DFT results

Calculations on rhombohedral Ba$_2$Ta$_{15}$O$_{32}$ (space group #148) with r2SCAN meta-GGA yield a root-mean-square Fermi velocity of 0.79 10⁵ m/s, a plasma frequency along a of 0.59 eV, a plasma frequency along b of 0.59 eV and a plasma frequency along c of 0.58 eV.
Calculations on trigonal HgAs$_2$ (space group #164) with r2SCAN+rVV10 yield a density of 7.21 g/cm³, an energy above competing phases of 36 meV/atom and a cohesive energy of 2.24 eV/atom.
Calculations on rhombohedral La$_6$WO$_{12}$ (space group #148) with r2SCAN+rVV10 yield a largest acousto-optic figure of merit for longitudinal sound of 1.93 10⁻¹⁵ s³/kg, a largest Brillouin figure n⁷p²/ρv of 79.7 10⁻⁹ m² s/kg, a change of the mean refractive index with pressure of 2.24 10⁻³ per GPa and a largest stress-optic coefficient of 7.00 per TPa.
With HSE06 hybrid DFT, we obtain for orthorhombic LuBiS$_3$ (space group #62) a computed band gap of 2.36 eV.
Calculations on the (1 1 2) facet of tetragonal BeCdPb$_2$As$_4$ (space group #121) with r2SCAN+rVV10 yield a surface energy of 0.62 J/m².
Calculations on tetragonal Zn$_3$MnS$_4$ (space group #121) with r2SCAN+rVV10, with HSE06's ε∞ yield a highest vibration at Γ, with the longitudinal shift of 350 cm⁻¹.
With r2SCAN+U, we obtain for monoclinic In$_2$V$_2$O$_7$ (space group #12) a formation energy of -2.20 eV per atom.
With r2SCAN meta-GGA, we obtain for alpha-V4As3 (space group Cmcm) a largest atomic moment of 1.49 μB, a magnetisation of 0.00 T and a size of the spin polarisation at Fermi level of 0.00 %.
With r2SCAN meta-GGA, we obtain for monoclinic TaNb$_4$C$_4$ (space group #12) a density of 9.01 g/cm³, an energy above competing phases of 19 meV/atom, a cohesive energy of 7.81 eV/atom and a states at Fermi level of 0.29 per eV per atom.
Calculations on monoclinic LiSn$_4$Se$_5$ (space group #12) (spin-orbit: if heavy) with Eliashberg theory (on r2SCAN's linear response, with PBEsol's spin-orbit correction) yield a superconducting temperature by isotropic Eliashberg theory in r2SCAN, with any correction for spin-orbit coupling of 5.4 K, a superconducting temperature by anisotropic Eliashberg theory in r2SCAN, with any correction for spin-orbit coupling of 5.6 K, an electron-phonon coupling λ of 0.95, a logarithmic mean energy of the phonons that couple of 8.8 meV, a Sommerfeld coefficient γ in r2SCAN, with any correction for spin-orbit coupling of 14.57 mJ/(mol K²) and a London penetration depth without defects in r2SCAN, with any correction for spin-orbit coupling of 103 nm.
With DFT (PBEsol), we obtain for the (1 0 3) facet of tetragonal Co$_2$ZnSi (space group #123) (treated as non-magnetic) a work function of 4.73 eV.
With HSE06 with spin-orbit coupling, we obtain for Li3VO4 (space group Pmn21) a computed band gap of 5.74 eV. Experimentally, Li3VO4 (Pmn21) has an optical gap of 3.87 eV (single crystal, UV-visible transmission edge).
With r2SCAN+rVV10, we obtain for K4BeAs2 (space group R-3m) a formation energy of -0.55 eV per atom.
Calculations on monoclinic Ag$_2$BeSiS$_4$ (space group #7) (carriers: electrons) with HSE06 with spin-orbit coupling where it matters, over all directions yield a mean electron effective mass of 0.28 electron masses.
Calculations on orthorhombic Sc$_3$As$_2$S (space group #71) with r2SCAN meta-GGA yield a resistivity at 300 K of a square wire 8 nm wide in r2SCAN, with any correction for spin-orbit coupling of 30.1 μΩ cm, a Drude lifetime of the electrons at 300 K of 16.2 fs, a phonon-limited resistivity at 77 K by Ziman's formula in r2SCAN, with any correction for spin-orbit coupling of 1.63 μΩ cm, a plasma energy in r2SCAN of 4.25 eV, a rise of the phonon-limited resistivity with temperature at 300 K in r2SCAN, with any correction for spin-orbit coupling of 0.389 % per K and a ratio of the highest to the lowest resistivity by direction in r2SCAN, with any correction for spin-orbit coupling of 1.05.
Calculations on Nb6Ni16Si7 (space group Fm-3m) with r2SCAN meta-GGA yield a volume of 12.0 Å³ per atom.
With Boltzmann equation in r2SCAN, with In's mass set to 45, we obtain for 3R-CuInO$_2$ (temperature: 300, mass of: In, mass: 45.0) a share of the lattice thermal conductivity that is tunnelling between modes at 300 K by the Boltzmann equation in r2SCAN, with one element's mass changed of 0.40 %, a share of the heat-carrying phonons' scattering that is by four-phonon collisions at 300 K by the Boltzmann equation in r2SCAN, with one element's mass changed of 8.3 %, a free path beyond which half of the heat is carried at 300 K by the Boltzmann equation in r2SCAN, with one element's mass changed of 63.9 nm, a lattice thermal conductivity along a at 300 K by the Boltzmann equation in r2SCAN, with one element's mass changed of 25.64 W/(m K), a lattice thermal conductivity along b at 300 K by the Boltzmann equation in r2SCAN, with one element's mass changed of 25.64 W/(m K) and a lattice thermal conductivity along c at 300 K by the Boltzmann equation in r2SCAN, with one element's mass changed of 44.96 W/(m K).
With r2SCAN meta-GGA, we obtain for the (2 0 $\bar{1}$) facet of monoclinic BaPd$_2$S$_4$ (space group #11) a surface energy of 0.40 J/m².
With r2SCAN meta-GGA, we obtain for tetragonal Ba$_4$Ti$_3$O$_{10}$ (space group #139) a net magnetic moment of 0.00 μB per atom.
With AMSET (on r2SCAN's bands), we obtain for Hg3MoO6 (space group P-1) (wavelength: 250, thickness: 2000, diameter: 50, bias: 3, gap: HSE06, bands: semilocal) a mobility of electrons in the photodiode of 11.7 cm²/(V s) and a mobility of holes in the photodiode of 1.7 cm²/(V s).
With r2SCAN meta-GGA, we obtain for Rh3Zn4 (space group R-3) a volume of 13.4 Å³ per atom.
Calculations on orthorhombic BaNiF$_4$ (space group #36) (temperature: 300, grain: 20, mass of: Ba, mass: 19.0) with Boltzmann equation in r2SCAN+U, with Ba's mass set to 19 (remark: without scattering by spins) yield a mean lattice thermal conductivity at 300 K by the Boltzmann equation in r2SCAN+U, with one element's mass changed of 2.19 W/(m K), a lattice thermal conductivity in its best direction at 300 K by the Boltzmann equation in r2SCAN+U, with one element's mass changed of 2.77 W/(m K), a lattice thermal conductivity in its worst direction at 300 K by the Boltzmann equation in r2SCAN+U, with one element's mass changed of 1.59 W/(m K), a ratio of the best direction's lattice thermal conductivity to the worst's at 300 K by the Boltzmann equation in r2SCAN+U, with one element's mass changed of 1.74, a mean lattice thermal conductivity with one isotope of each element at 300 K by the Boltzmann equation in r2SCAN+U, with one element's mass changed of 2.19 W/(m K) and a lattice thermal conductivity along a at 300 K by the Boltzmann equation in r2SCAN+U, with one element's mass changed of 2.77 W/(m K).
With r2SCAN+rVV10, we obtain for the (1 0 0) facet of monoclinic Tl$_4$As$_2$O$_7$ (space group #15) a surface energy of 0.38 J/m².
Calculations on Li2Tl2GeTe4 (space group Fmm2) with r2SCAN+rVV10 yield a net magnetic moment of 0.00 μB per atom.
With HSE06 hybrid DFT, we obtain for orthorhombic CuInSnS$_4$ (space group #74) a computed band gap of 1.31 eV. Measurements on CuInSnS4 (alloy, Fd-3m) find a band gap of 1.52 eV (UV-vis-NIR spectroscopy).
With strained cells' levels (r2SCAN, without spin-orbit coupling), we obtain for defect chalcopyrite HgGa$_2$Te$_4$ an electrons' deformation potential of 3.7 eV.
With r2SCAN meta-GGA, we obtain for Hf3Cu4Ge2 (space group P-62m) a net magnetic moment of 0.00 μB per atom.
Calculations on rhombohedral Sc$_2$HfN$_2$ (space group #166) with r2SCAN meta-GGA yield a largest atomic moment of 0.14 μB, a magnetisation of 0.00 T, a size of the spin polarisation at Fermi level of 0.00 % and a lead of parallel spins over the best other order of -25 meV per magnetic atom.
Calculations on monoclinic Na$_2$MgGeO$_4$ (space group #7) with r2SCAN meta-GGA yield an electronic permittivity of 2.59, a lowest optical vibration at Γ of 110 cm⁻¹, a highest vibration at Γ, with the longitudinal shift of 817 cm⁻¹ and a polar coupling factor 1/ε∞ − 1/ε0 of 0.20005.
With r2SCAN+rVV10, we obtain for monoclinic AgPS$_3$ (space group #12) a bulk modulus of 27 GPa.
With DFT (PBEsol), we obtain for Ni2GaAl2 (space group P-3m1) a density of 5.93 g/cm³, an energy above competing phases of 8 meV/atom and a states at Fermi level of 0.27 per eV per atom.
With HSE06 hybrid DFT, we obtain for orthorhombic SrO$_3$ (space group #41) a computed band gap of 4.46 eV.